First-principles data

Within PBEsol, BST50 (space group Pm, #6) is found to have a calculated maximum bandgap in the neighbourhood of the Fermi energy of 1.957 eV and a calculated occupied-unoccupied gap of 1.957 eV. As measured, Ba0.5Sr0.5TiO3 (alloy, Pm-3m) has an optical gap of 3.2 eV (film, spin-coated at 8000 rpm on Si, annealed at 850 C, Tauc plot from reflectance).
AlGa2N3 (space group P6_3mc, #186) was studied in HSE06@PBE, where its calculated maximum bandgap in the neighbourhood of the Fermi energy equals 3.590 eV and its calculated occupied-unoccupied gap equals 3.590 eV. As measured, AlGa2N3 (alloy, P63mc) has a band gap of 4.09 eV (film, photoluminescence peak).
CaSr2F6 (space group P-3m1, #164) was studied in LDA, where its calculated maximum bandgap in the neighbourhood of the Fermi energy equals 6.824 eV and its calculated occupied-unoccupied gap equals 6.824 eV.
Within PBEsol, As substituting for S (site 3 of 5) in HgZn4S5 (space group Cm) (1 in 15) is found to have a calculated maximum bandgap in the neighbourhood of the Fermi energy of 0.492 eV and a calculated occupied-unoccupied gap of 0.000 eV.